With r2SCANh, we obtain for trigonal GaAl$_2$Sb$_3$ [P3m1] (17% unlike-species pairs, P3m1 ordering) a calculated minimum direct energy gap of 1.211 eV.
Experiment gives unstrained TeO2 (alpha-TeO2 (paratellurite), P41212) a smallest direct gap of 3.79 eV (powder, diffuse reflectance spectroscopy). With MS-B86bl, we obtain for orthorhombic TeO$_2$ [Ima2] (+3% [001]/[100] shear strain) a calculated minimum direct energy gap of 3.064 eV.
With r2SCAN, we obtain for orthorhombic Cu$_2$CdGeSe$_2$Te$_2$ [Fmm2] (remark: doubtful: the gap is so narrow that the bands may be crossed or inverted) a calculated minimum direct energy gap of 0.016 eV.
Calculations on monoclinic C$_{18}$H$_8$N$_4$O$_2$ [C2/m] (uniaxial strain ∥ [100]: +2%) with r2SCAN+D3(BJ) yield a calculated minimum direct energy gap of 1.755 eV.